First-principles data

Compound, Space group, Case, Functional, Result, observed
Ba3CdO4, Amm2, on the lattice of Ba3PbO4, WC, calculated direct band gap 0.335 eV, -
Mg2SiO4, P-3m1, -0.8% biaxial strain in the (0001) plane, MS2, calculated direct band gap 5.319 eV, "unstrained Mg2SiO4 (forsterite, Pnma): band gap 7.8 eV"
cesium potassium indium fluoride Cs₂KInF₄, Cm, -, M08-SO, calculated direct band gap 6.272 eV, -
TeAsCl, C2/m, -, HSE06+D3, calculated direct band gap 1.572 eV; directional harmonic mean hole mass ⟨1/mh*⟩⁻¹ 0.526 mₑ, -
K₄InBrCl₄, Cm, +2.4% biaxial (001) strain at constant perpendicular cell length, AM05, calculated direct band gap 3.355 eV, -
Ag₃PSe₄, Pmn2₁, -, optB88-vdW, calculated direct band gap 0.514 eV, -
indium titanium fluoride In₂TiF₆, P3̄m1, +0.8% [11̄00] uniaxial strain, TM, calculated direct band gap 2.984 eV, -
molybdenum vanadium rhenium sulfide Mo₂VReS₈, Imm2, -, HSE06, calculated direct band gap 1.812 eV, -
lithium scandium zirconium oxide LiScZr₂O₆, R3, -, evGW@r2SCAN, calculated direct band gap 7.226 eV, -
MgCd₃SeTe₃, P3m1, -3.6% isotropic strain within the (0001) plane, HSEsol, calculated direct band gap 1.177 eV; median optical transition energy 5.379 eV, -
Pb2Hf2ZrO8, C2/m, at 20 GPa, r2SCAN, calculated direct band gap 3.483 eV, -
C₁₀H₆Cl₆N₂O₂, P1̄, -, DD-PBE0, calculated direct band gap 5.062 eV, -
ordered Cd₀.₅Zn₀.₅Te, Pm, -, HSE06, calculated direct band gap 1.768 eV, -
yttrium pyrosilicate (Y₂Si₂O₇), P2₁/m, [001]–[010] shear strain: +4.5%, r2SCAN, calculated direct band gap 6.044 eV, -
Sn4SO7, R3, -, BEEF-vdW, calculated direct band gap 0.532 eV, -
CaWO4, I41/a, +1% biaxial strain in the (100) plane, HSE06, calculated direct band gap 5.566 eV, -
PbAs₂O₆, P3̄1m, keeping the PbV₂O₆ lattice, r2SCAN0, calculated direct band gap 4.769 eV, -
wurtzite-derived beryllium silicon nitride, -, -0.5% isotropic strain within the (010) plane, DD-r2SCANH, calculated direct band gap 7.624 eV, -
ZnAs₂F₁₂, P1̄, -, M06-SX, calculated direct band gap 7.756 eV, -
AuCl3, P21/c, -1% uniaxial strain along [100], HSEsol, calculated direct band gap 2.635 eV, -
COS, R3m, -, vdW-DF2, calculated direct band gap 4.670 eV, -
C₃H₆MoN₂O₆, P2₁/m, external pressure of 4.5 GPa, DD-RSH-CAM, calculated direct band gap 5.402 eV, -
C₂H₁₈HgN₂O₁₂S₂, P1̄, external pressure of 1 GPa, HSE06+D3(BJ), calculated direct band gap 5.471 eV; directional harmonic mean hole mass ⟨1/mh*⟩⁻¹ 3.194 mₑ, -
C₁₄H₁₀, P2₁, -, LDA, calculated direct band gap 2.772 eV, -
cesium sodium gallium bromide Cs₂NaGaBr₆, Fm3̄m, -, HSE06, calculated direct band gap 2.718 eV, -
ordered MoSe₁.₅Te₀.₅, R3m, -, HSE06, calculated direct band gap 1.238 eV; directional harmonic mean hole mass ⟨1/mh*⟩⁻¹ 1.018 mₑ, "MoSe1.5Te0.5 (alloy, P63/mmc): optical gap 1.42 eV (1 layer, photoluminescence peak)"
C₁₂H₁₄N₄O₂, P2₁/c, external pressure of 4.5 GPa, r2SCANh, calculated direct band gap 4.053 eV, -
cubic tungsten(VI) oxide, -, [110]–[001] shear strain: +4.5%, HSE06, calculated direct band gap 2.679 eV; E_strained − E_unstrained 6.675 meV per atom; shear stress component 3.500 GPa, "unstrained WO3 (P21/c): smallest direct gap 3.5 eV (direct optical gap, photoelectrochemical)"
C5H6N2O5, P-1, -, rVV10, calculated direct band gap 2.549 eV, -
silicon dioxide (SiO₂), P2₁/c, -2.25% isotropic strain within the (100) plane, DD-RSH-CAM, calculated direct band gap 10.95 eV, "unstrained SiO2 (P42/mnm): optical gap 8.75 eV (single crystal, 290 K, optical absorption threshold)"
C₄H₆I₂N₂Zn, Cmcm, -, HSE06+D3(BJ), calculated direct band gap 5.093 eV, -
HfZr₃S₃Se₅, Cm, external pressure of 4 GPa, r2SCAN+D3(BJ), calculated direct band gap 0.506 eV, -